Simulation summary

When Cd3Te3O10 (P21) is calculated with HSE06@PBE, the calculated Eg is 3.44 eV. When Cs2NaInF6 (cesium sodium indium fluoride) (Fm-3m, #225) is calculated with DFT (LDA), the calculated Eg is 5.70 eV. We ran DFT-PBE on AuRuV2O7 (gold ruthenium vanadium oxide) (C2, #5) and found that its net magnetic moment μ is 0.09 μ_B/atom. We ran PBE+U on KNa2Mn2F7 (potassium sodium manganese fluoride) (I4/mmm, #139) and found that its cell volume per atom is 15.2 Å³ per atom. We ran PET-OMat-S (machine-learned potential) on AgAsSe2 (R-3m, #166) and found that its cell volume per atom is 21.8 Å³ per atom. As measured, it has a volume of 22.54 Å³/atom (diffraction). We ran RPBE on B3 aluminum arsenide (+2.25% shear, axes [110] and [001]) and found that its E_strain is 1.903 meV per atom and its shearing stress (τ) is 1.126 GPa. We ran r2SCAN+D3(BJ) on ordered Sn0.875Si0.125 (Cm, #8) (biaxial ε∥ = +0.75%, (001) plane) and found that its calculated Eg is 0.00 eV. When cubic vanadium nitride (lattice fixed to that of TiN) is calculated with PET-OMat-S (machine-learned potential), the bulk modulus B is 199 GPa. In the lab, VN (Fm-3m) shows a bulk modulus of 267.7 GPa (film, from elastic constants measured by line-focus acoustic microscopy). When Hg2NBr (bromide of Millon's base) (R3m, #160) (at 8 GPa) is calculated with PBE+D3(BJ) (remark: without LO-TO splitting), the maximum zone-center phonon frequency (no LO-TO splitting) is 476 cm^-1. When high quartz (silica) (biaxial ε∥ = +3%, (11-20) plane) is calculated with DFT (LDA), the E_strain is 15.78 meV per atom and the average in-plane stress (tensile positive) is 6.330 GPa. When HfTi2NiSi4 (hafnium titanium nickel silicide) (Pm, #6) (under uniaxial strain of -1% in the [001] direction) is calculated with DFT-PBE, the average DOS within approximately ±0.2 eV of the Fermi level is 0.492 states/eV per atom. When MoVS2Te2 (P3m1) (+1.5% uniaxial strain along [1-100], other dimensions held) is calculated with PBE+D3(BJ), the avg. NN distance rNN is 2.487 angstrom, the min. S–1NN distance is 2.335 angstrom and the longest center-to-vertex distance in the S coordination polyhedron is 2.431 angstrom. We ran DFT-PBEsol on CuPt-ordered In0.5Ga0.5As (biaxial ε∥ = +1%, (0001) plane) and found that its unit-cell parameter a is 4.198 angstrom, its cell parameter along the c axis is 20.31 angstrom, its density ρ is 5.375 g/cm³, its avg. NN distance rNN is 2.508 angstrom, its min. Ga–1NN distance is 2.449 angstrom and its longest center-to-vertex distance in the Ga coordination polyhedron is 2.534 angstrom. When a two-dimensional structure of ReSTe (lattice fixed to that of WSTe) is calculated with DFT-PBEsol, the avg. NN distance rNN is 2.497 angstrom, the vertical distance between the top and bottom atoms is 3.381 angstrom and the mean distance d_avg of the 6 nearest atoms from the Re site is 2.565 angstrom. We ran DFT-PBE on HfSi2N4 (Cc, #9) and found that its electron band mass is 0.48 m_0. When PbHgSeTe (P3m1, #156) is calculated with DFT-PBEsol (remark: without LO-TO splitting), the maximum zone-center phonon frequency (no LO-TO splitting) is 145 cm^-1. We ran r2SCAN+rVV10 on Re2O4Cl5 (P1) (-0.75% biaxial strain in the (001) plane) (remark: doubtful) and found that its electron band mass is 4.42 m_0. We ran DFT-PBE on the Ti-Al compound TiAl2 (Cmmm, #65) (+2% uniaxial deformation along [010], cell otherwise fixed) and found that its calculated Eg is 0.00 eV. We ran RPBE on MgC2 (magnesium acetylide) (C2/c, #15) (remark: without LO-TO splitting) and found that its maximum zone-center phonon frequency (no LO-TO splitting) is 1872 cm^-1. When ordered Sn0.5Si0.5O2 (Cmmm, #65) is calculated with r2SCAN+D3(BJ), the cell volume per atom is 9.8 Å³ per atom. We ran DFT (LDA) on ordered ZnGe0.5Si0.5N2 (P21, #4) (biaxial ε∥ = +1%, (001) plane) and found that its cell volume per atom is 10.7 Å³ per atom. We ran DFT-PBE on the La-Sc-V compound La2ScV (Pmm2, #25) and found that its net magnetic moment μ is 0.56 μ_B/atom. We ran SevenNet-0 (machine-learned potential) on Hf2SiNb2N5 (Immm) and found that its lowest Γ-point phonon frequency excluding acoustic modes (imaginary reported as negative) is -372.9 cm^-1. When BaSrRu2O6 (Amm2) is calculated with DFT-PBEsol, the longest center-to-vertex distance in the Ba coordination polyhedron is 2.689 angstrom. We ran GFN1-xTB (tight binding) on ordered InAs0.5P0.5 (P-4m2, #115) and found that its cell volume per atom is 27.2 Å³ per atom. When HfTi2W3N6 (hafnium titanium tungsten nitride) (P3m1, #156) is calculated with PET-OMAD-S (machine-learned potential), the cell volume per atom is 10.1 Å³ per atom. When Cd4SSeTe2 (Pm) (at 4 GPa) is calculated with hybrid DFT (HSE06), the calculated lowest direct bandgap is 1.111 eV. When ordered In0.75Ga0.25S (Pm, #6) is calculated with DFT (LDA), the directionally averaged hole effective mass (harmonic mean) is 0.256 m_0. When AgBF4 (silver tetrafluoroborate) (Cmcm, #63) is calculated with DFT (LDA), the cell volume per atom is 12.2 Å³ per atom. Experimentally, AgBF4 (Pnma) has a volume of 12.09 Å³/atom (diffraction). We ran DFT-PBEsol on InGaAsSb (Pm) (-4.5% biaxial strain in the (010) plane) and found that its unit-cell parameter a is 7.137 angstrom, its b is 4.481 angstrom, its cell parameter along the c axis is 10.10 angstrom, its density ρ is 5.882 g/cm³, its avg. NN distance rNN is 2.508 angstrom and its min. As–1NN distance is 2.398 angstrom. We ran DFT (r2SCAN) on CaIn2 (P63/mmc) (+2.4% biaxial strain in the (0001) plane) and found that its calculated Eg is 0.00 eV. When ordered Hf0.5Ti0.5CuGe (I4mm, #107) (biaxial ε∥ = +2.4%, (110) plane) is calculated with DFT-PBEsol, the calculated Eg is 0.00 eV.